crystal; symmetry; functional; volume [Å³ per atom]; experimental value
α-PbF2; -; PET-OMat-S (machine-learned potential); 16.9; volume 16.01 Å³/atom (diffraction)
Cu2SnGeS6; R3; r2SCAN+D3(BJ); 19.6; -
Sc2Ti2WAl3; I-4m2; HSE; 17.3; -
In2Ga2As3Sb; Fmm2; SevenNet-0 (machine-learned potential); 28.2; -